According to MS2, 4H-silicon carbide (space group P6<sub>3</sub>mc) has an average volume per atom of 10 A^3/atom. Measurements on SiC (24-layer polytype, R3m) find a volume of 10.37 Å³/atom (diffraction).

At the r²SCAN+D3(BJ) level, TaW3SSe7 (space group P3m1) (-1% uniaxial strain along [11-20]) shows an average volume per atom of 20 A^3/atom.

At the PBEsol level, Ag<sub>3</sub>NbO<sub>4</sub> (space group I-42m) shows an average volume per atom of 16 A^3/atom.

According to r2SCAN, Nb<sub>3</sub>InC (space group Cmcm) has an average volume per atom of 16 A^3/atom.

At the LAK level, Ba<sub>2</sub>IrPtO<sub>6</sub> (space group Fm-3m) shows an average volume per atom of 14 A^3/atom.

At the PBEsol level, rutile MoO2 (space group P42/mnm) (+1.5% biaxial strain in the (110) plane) shows an average volume per atom of 11 A^3/atom. Experimentally, unstrained MoO2 (P42/mnm) has a volume of 11.02 Å³/atom (diffraction).

According to MACE-MPA-0 (machine-learned potential), Nb3VO8 (space group Pmmm) has an average volume per atom of 12 A^3/atom.

According to PBEsol, orthorhombic zinc germanium nitride (space group Pna2<sub>1</sub>) (+1% axial strain in the [001] direction) has an average volume per atom of 11 A^3/atom. In the lab, unstrained ZnGeN2 (Pna21) shows a volume of 11.40 Å³/atom (diffraction).

At the r2SCAN level, Ba<sub>2</sub>Pt<sub>3</sub>CuSn<sub>4</sub> (space group P-4m2) (+1.5% axial strain in the [001] direction) shows an average volume per atom of 24 A^3/atom.

According to EAM (force field), CoNi<sub>5</sub>Cu<sub>4</sub> (space group P4/mmm) has an average volume per atom of 11 A^3/atom.

According to CHGNet 0.3.0 (machine-learned potential), CoRu<sub>5</sub>Sn<sub>6</sub> (space group C2/m) ((001) biaxial strain, ε = -2.4%) has an average volume per atom of 19 A^3/atom.

At the OFR2 level, Ti<sub>2</sub>Nb<sub>2</sub>CN (space group P3m1) shows an average volume per atom of 13 A^3/atom.